RuCo2 [Amm2, No. 38]; DFT-LDA; average volume per atom 11.0 Å³/atom
aluminium antimonate (AlSbO4) [P3121, No. 152], at 6 GPa; DFT (PBE) (remark: doubtful); directional harmonic mean hole mass ⟨1/mh*⟩⁻¹ 7.090 m₀
Ba2CaMoO6 [Fm-3m]; DFT-LDA; average volume per atom 14.1 Å³/atom [experiment: volume 14.71 Å³/atom (diffraction)]
GaS [Fm-3m]; PBE+D3(BJ); D_calc 4.802 g/cc; mean NN distance 2.601 Å; lattice constant a 5.202 Å; minimum nearest-neighbour distance for Ga 2.601 Å [experiment: GaS (P63/mmc): density 3.86 g/cm³ (298 K)]
LaBaPI2 [P-6m2], at 6 GPa; rVV10; average volume per atom 39.3 Å³/atom
CsCl-type LaHg; r2SCAN meta-GGA; average volume per atom 29.7 Å³/atom [experiment: volume 28.25 Å³/atom (diffraction)]
HfTiSe2Te2, sheet, +2% biaxial strain in its plane; DFT (PBE); calculated band-gap energy 0.00 eV
TiNiSi4 [R-3m, No. 166], +1% uniaxial deformation along [11-20]; DFT-LDA; average volume per atom 14.2 Å³/atom
Cr2AlAs [P21, No. 4], +3% equibiaxial strain in (100), other strain components zero; DFT (PBEsol) (remark: doubtful); total magnetic moment per atom 0.27 μ_B/atom
rock-salt magnesium telluride, +1.5% (001) biaxial strain; WC; calculated band-gap energy 0.39 eV [experiment: unstrained MgTe (phase not stated): band gap 3.6 eV]
zinc-blende Si0.5Ge0.5; GFN1-xTB (tight binding); bulk elastic modulus 77 GPa
AsSbSTe2, sheet; HSE06 hybrid DFT (remark: doubtful); CBM depth below vacuum 4.65 eV
YGa2AlP4 [Cm, No. 8], at 1.5 GPa; HSE06@PBE; calculated min. direct gap 2.017 eV
disodium acetylide (NaC) [I41/acd, No. 142]; MACE-MPA-0 (machine-learned potential); modulus of rigidity (Hill average) 14.17 GPa; VRH Young's modulus 38.89 GPa; elastic tensor component C11 62.97 GPa; elastic tensor component C12 46.93 GPa; elastic tensor component C13 37.90 GPa; elastic tensor component C33 86.34 GPa
antiperovskite Co3InN, spins antiparallel between neighbouring (111) planes; DFT (PBEsol); near-Fermi-level density of states (DOS, window half-width ≈ 0.4 eV) 1.051 states/eV per atom; highest spin moment of any atom 0.479 μB; energy relative to the ferromagnetically initialized state 34.49 meV per Co atom
Pt3RhAl4 [R3, No. 146]; MACE-MPA-0 (machine-learned potential); ΔEf -1.05 eV/atom
Li2GeO3 [Cmc21], -0.8% biaxial strain in the (001) plane; DFT (PBEsol); distance from Li to its farthest first-shell neighbor 2.108 Å; ε⊥ (normal to the (001) plane) 0.578 %
ordered GaSe0.75S0.25, sheet; r2SCAN meta-GGA (remark: doubtful); CBM depth below vacuum 3.61 eV
Zn2Ge [Fm-3m, No. 225]; PET-OMat-S (machine-learned potential); average volume per atom 18.5 Å³/atom
CsRbZrCl6 [F-43m, No. 216]; SevenNet-l3i5 (machine-learned potential); ΔEf -2.01 eV/atom
CoPt3Ni2 [C2/m], -0.75% biaxial strain in the (001) plane; SevenNet-l3i5 (machine-learned potential); average volume per atom 13.5 Å³/atom
ordered Ga0.5Al1.5O3 [R-3, No. 148], -1% uniaxial deformation along [11-20]; PET-OMAD-S (machine-learned potential); energy difference ΔE with respect to the unstrained lattice 1.007 meV/atom; uniaxial normal stress (compression negative) -3.625 GPa
CdI2-type hafnium disulphide; GW (G₀W₀@PBE); calculated min. direct gap 2.885 eV
CoPt2NiSi2 [R3m, No. 160], at 20 GPa; rSCAN; calculated band-gap energy 0.00 eV
CeB3C3 [R3m, No. 160], +3% (0001) biaxial strain; DFT (PBE); total magnetic moment per atom 0.02 μ_B/atom
B1 lithium hydride, +1.6% uniaxial deformation along [111]; GW (G₀W₀@LDA); calculated band-gap energy 4.64 eV
molybdenum(IV) selenide (MoSe2), sheet, isotropic in-plane strain of -1%; DFT-LDA (remark: without LO-TO splitting); top zone-centre optical mode 363 1/cm
ordered GaSe0.5S0.5 [P3m1, No. 156], +1% uniaxial deformation along [1-100]; PBE+D3(BJ); average volume per atom 23.2 Å³/atom
HfTi3C3N [R3m, No. 160]; DFT (PBE); near-Fermi-level density of states (DOS, window half-width ≈ 0.2 eV) 0.176 states/eV per atom
Ge6SSe3Te2 [Pm]; HSE06@PBE; calculated band-gap energy 0.50 eV
MnLi [Pm-3m, No. 221], in the MnV lattice; DFT-LDA; near-Fermi-level density of states (DOS, window half-width ≈ 0.2 eV) 0.995 states/eV per atom; mean magnitude of the group velocity on the Fermi surface 2.946 10⁵ m/s; spin polarisation in the vicinity of the Fermi level -42.96 %; highest spin moment of any atom 2.869 μB
Sr2ZrSnO6 [Fm-3m], on the lattice of Ba2ZrSnO6; MACE-MPA-0 (machine-learned potential); lowest ω_opt(Γ) (< 0 if imaginary) -146.4 1/cm